When intermetallic RuGa2 (space group Fddd) is calculated with DD-r²SCANH with spin-orbit coupling, the computed band gap is 0.44 eV. Measurements on it find a band gap of 0.36 eV (polycrystal, 95% dense, Arrhenius fit of resistivity above 500 K).
When SbO(PO4) (space group C2/c) is calculated with DFT-HSE06, the computed band gap is 4.94 eV.